DFT results

| Formula | Space group | Case | measured | Method | Result |
|---|---|---|---|---|---|
| CaCuAlSb2 | P3m1 | +0.75% (0001) biaxial strain | - | PBEsol | lattice constant a 4.421 Å; lattice constant c 7.523 Å; density 4.878 g/cm³; mean distance to the nearest neighbour 2.704 Å; shortest distance from Sb to its first shell of neighbours 2.568 Å; longest distance from Sb to its first shell of neighbours 2.747 Å |
| Fe2Pt3Pd3 | P4mm | -0.75% (001) biaxial strain | - | PBE | lattice constant a 3.868 Å; lattice constant c 7.870 Å; density 14.33 g/cm³; mean distance to the nearest neighbour 2.735 Å; shortest distance from Pd to its first shell of neighbours 2.735 Å; longest distance from Pd to its first shell of neighbours 2.764 Å |
| α-quartz silicon(IV) oxide | P3_221 | under uniaxial strain of +3% in the [1-100] direction | unstrained SiO2 (quartz, P3121): a = 4.903, c = 5.393 Å; unstrained SiO2 (α-quartz, P3121): density = 2.648 g/cm³ | PBEsol | lattice constant a 5.067 Å; lattice constant c 5.436 Å; density 2.519 g/cm³; mean distance to the nearest neighbour 1.621 Å; shortest distance from Si to its first shell of neighbours 1.620 Å; longest distance from Si to its first shell of neighbours 1.625 Å |
| CdCuO2 | R3m | - | - | PBE | lattice constant a 3.401 Å; lattice constant c 16.98 Å; density 6.092 g/cm³; mean distance to the nearest neighbour 2.037 Å; longest distance from Cu to its first shell of neighbours 2.026 Å |
| rutile-type chromium(IV) oxide | - | under uniaxial strain of +0.5% in the [001] direction | unstrained CrO2 (tetragonal, P42/mnm): a = 4.41, c = 2.91 Å, density = 4.89 g/cm³ (298 K) | PBEsol | lattice constant a 4.389 Å; lattice constant c 2.904 Å; density 4.985 g/cm³; mean distance to the nearest neighbour 1.884 Å; shortest distance from O to its first shell of neighbours 1.884 Å; longest distance from O to its first shell of neighbours 1.896 Å |
| rhombohedral tetraaluminium tricarbide | - | +1.5% (0001) biaxial strain | unstrained Al4C3 (R-3m): a = 3.33, c = 24.89 Å (X-ray diffraction), density = 2.99 g/cm³ (theoretical density) | PBEsol | lattice constant a 3.389 Å; lattice constant c 24.88 Å; density 2.898 g/cm³; mean distance to the nearest neighbour 1.977 Å; shortest distance from Al to its first shell of neighbours 1.920 Å; longest distance from Al to its first shell of neighbours 2.193 Å |
| PdTeSe | P3m1 | - | - | PBE+D3(BJ) | lattice constant a 3.905 Å; lattice constant c 4.872 Å; density 8.077 g/cm³; mean distance to the nearest neighbour 2.612 Å; shortest distance from Pd to its first shell of neighbours 2.586 Å; longest distance from Pd to its first shell of neighbours 2.663 Å |
| AlBN2 | P-3m1 | - | - | r2SCAN+rVV10 | lattice constant a 2.579 Å; density 2.518 g/cm³; mean distance to the nearest neighbour 1.788 Å |
| W2MoSi6 | C2/m | -1% (010) biaxial strain | - | r2SCAN | lattice constant a 8.359 Å; lattice constant b 3.223 Å; lattice constant c 9.535 Å; density 8.837 g/cm³; mean distance to the nearest neighbour 2.566 Å; shortest distance from Si to its first shell of neighbours 2.553 Å |
| Zr2Mn12GaSn11 | P-6m2 | - | - | PBE | lattice constant a 5.371 Å; lattice constant c 17.84 Å |
| AuAgCu2In2 | P-6m2 | - | - | PBE | lattice constant a 4.703 Å; lattice constant c 5.664 Å; density 10.13 g/cm³; mean distance to the nearest neighbour 2.713 Å |
| Sc6InN7 | R-3m | +1.5% biaxial strain in the (0001) plane | - | PBEsol | lattice constant a 3.236 Å; lattice constant c 53.95 Å; density 4.914 g/cm³; mean distance to the nearest neighbour 2.259 Å; shortest distance from Sc to its first shell of neighbours 2.236 Å; longest distance from Sc to its first shell of neighbours 2.267 Å |
| 312 MAX phase Ti3C2Ge | - | +2.4% (0001) biaxial strain | unstrained Ti3C2Ge (P63/mmc): a = 3.09, c = 17.76 Å, density = 5.55 g/cm³ (theoretical density from lattice parameters) | PBE | lattice constant a 3.171 Å; lattice constant c 17.68 Å; density 5.184 g/cm³; mean distance to the nearest neighbour 2.245 Å; shortest distance from C to its first shell of neighbours 2.116 Å; longest distance from C to its first shell of neighbours 2.230 Å |
| WMoN2 | P-3m1 | - | - | PBE | lattice constant a 2.857 Å; lattice constant c 5.751 Å; density 12.57 g/cm³; mean distance to the nearest neighbour 2.185 Å; shortest distance from Mo to its first shell of neighbours 2.194 Å; longest distance from Mo to its first shell of neighbours 2.194 Å |
| dhcp Al | P63/mmc | started as P63/mmc | Al (Fm-3m): density = 2.7 g/cm³ (cast) | LDA | lattice constant a 2.816 Å; lattice constant c 9.259 Å; density 2.818 g/cm³; mean distance to the nearest neighbour 2.816 Å; shortest distance from Al to another atom 2.816 Å |
| wurtzite cadmium(II) selenide | P6_3mc | - | a = 4.3, c = 7.02 Å (hexagonal, single crystal), density = 5.68 g/cm³ (hexagonal, single crystal, 293 K) | PBE | lattice constant a 4.383 Å; lattice constant c 7.154 Å; density 5.340 g/cm³; mean distance to the nearest neighbour 2.682 Å |
| palladium disulfide (PdS2) | Pbca | -1.6% (001) biaxial strain | PdS2 (Pbca): a = 5.46, b = 5.541, c = 7.531 Å (diffraction, on the paper's own axes); unstrained PdS2 (Pbca): density = 4.75 g/cm³ | PBE+D3(BJ) | lattice constant a 5.422 Å; lattice constant b 5.487 Å; lattice constant c 7.360 Å; density 5.174 g/cm³; mean distance to the nearest neighbour 2.158 Å; shortest distance from Pd to its first shell of neighbours 2.313 Å |
| Sn4As3 | R-3m | +2.4% uniaxial strain along [1-100] | unstrained Sn4As3 (R-3m): a = 4.087, c = 36.045 Å (X-ray diffraction) | PBEsol | lattice constant a 4.151 Å; lattice constant c 35.59 Å; density 6.671 g/cm³; mean distance to the nearest neighbour 2.805 Å; shortest distance from Sn to its first shell of neighbours 2.767 Å; longest distance from Sn to its first shell of neighbours 3.023 Å |
| Al4Se3S | P3m1 | -1.5% (0001) biaxial strain | - | PBE+D3(BJ) | lattice constant a 3.629 Å; lattice constant c 16.25 Å; density 3.378 g/cm³; mean distance to the nearest neighbour 2.402 Å; shortest distance from Al to its first shell of neighbours 2.335 Å; longest distance from Al to its first shell of neighbours 2.568 Å |
| Mg4SeTe3 | Cm | -1.5% (001) biaxial strain | - | PBE | lattice constant a 16.37 Å; lattice constant b 4.450 Å; lattice constant c 7.879 Å; density 3.637 g/cm³; mean distance to the nearest neighbour 2.698 Å; shortest distance from Se to its first shell of neighbours 2.616 Å |
| La2ZrTiO7 | Cmc2_1 | under uniaxial strain of +2% in the [100] direction | - | PBEsol | lattice constant a 4.069 Å; lattice constant b 26.83 Å; lattice constant c 5.494 Å; density 5.858 g/cm³; mean distance to the nearest neighbour 2.054 Å; shortest distance from Ti to its first shell of neighbours 1.816 Å |
| GaAl3N4 | Cm | +2.4% (001) biaxial strain | - | PBEsol | lattice constant a 11.72 Å; lattice constant b 3.205 Å; lattice constant c 5.379 Å; density 3.895 g/cm³; mean distance to the nearest neighbour 1.910 Å; shortest distance from Al to its first shell of neighbours 1.898 Å |
| TaSi2C3 | P3m1 | +0.5% (11-20) biaxial strain | - | PBE | lattice constant a 3.183 Å; lattice constant c 16.31 Å; density 6.362 g/cm³; mean distance to the nearest neighbour 1.947 Å; shortest distance from Si to its first shell of neighbours 1.915 Å; longest distance from Si to its first shell of neighbours 1.964 Å |
| SrLaFe2O6 | P4/mmm | - | - | PBEsol | lattice constant a 3.802 Å; lattice constant c 7.620 Å; density 6.544 g/cm³; mean distance to the nearest neighbour 2.051 Å; shortest distance from La to its first shell of neighbours 2.642 Å; longest distance from La to its first shell of neighbours 2.689 Å |